DFT results

Crystal	Space group	System	Method	Remark	Volume [Å³/atom]	experiment
tetragonal CuTl2SbS4	I-42m, tetragonal	-	LDA	-	25.8	-
VNO2F6	Cmmm	at 1 GPa	r2SCAN+D3(BJ)-ATM	-	11.8	-
tetragonal PbSrSe2	P4/mmm, tetragonal	-	rSCAN	-	30.2	-
AgAlTe2	I-42d	-	PBEsol	-	29.9	volume 29.31 Å³/atom (diffraction)
tetragonal SnSrLi2Te4	I-42m, tetragonal	-	PBEsol	-	30.8	-
zinc-blende SiGe	F-43m, cubic	+1.2% biaxial strain in the (110) plane	MS2	-	21.8	-
orthorhombic GaIrRuCa2Si	Pmm2, orthorhombic	-	PBEsol	-	20.2	-
AlRuGa	Pmmm	-	SevenNet-l3i5 (machine-learned potential)	-	17.0	-
cubic InPd2Zn	Fm-3m, cubic	-	LAK	-	16.9	-
antiperovskite Mg3NBi	-	-	LDA	-	16.9	-
tetragonal PtRh	P4/nmm, tetragonal	-	MACE-MPA-0 (machine-learned potential)	-	14.9	-
monoclinic AsSb3Se4Te2	Pm, monoclinic	-	r2SCAN+rVV10	-	28.3	-
orthorhombic Ga3Al2N3O3	Pmm2, orthorhombic	-	vdW-DF-cx	-	12.1	-
triclinic LiAg2AsTeSe3	P1, triclinic	-	PBEsol	-	24.5	-
tetragonal Mg2SrPAs	I4mm, tetragonal	-	LDA	-	22.1	-
triclinic TlScLi2S2Se2	P1, triclinic	-0.75% uniaxial strain along [010]	PET-MAD-S 1.6 (machine-learned potential)	-	25.0	-
monoclinic GaIn3TeS3	Pm, monoclinic	-	PBEsol	-	24.4	-
tetragonal Pd5InAs	P4/mmm, tetragonal	-	PBEsol	-	15.8	-
1T-VSe2	P-3m1	-	HSE06+D3(BJ)	-	19.0	-
rhombohedral AlGa2Ca4	R-3m, rhombohedral	-	SevenNet-0 (machine-learned potential)	-	28.8	-
double perovskite La2MgGeO6	-	-	PBEsol+D3(BJ)	-	11.4	-
monoclinic AuAsTe4	C2/m, monoclinic	at 4.5 GPa	PET-OMat-S (machine-learned potential)	-	25.6	-
tetragonal Al2CTe	I-42d, tetragonal	-	r²SCAN	-	18.6	-
Na2CoSnI6	R3	-	r²SCAN	doubtful	36.3	-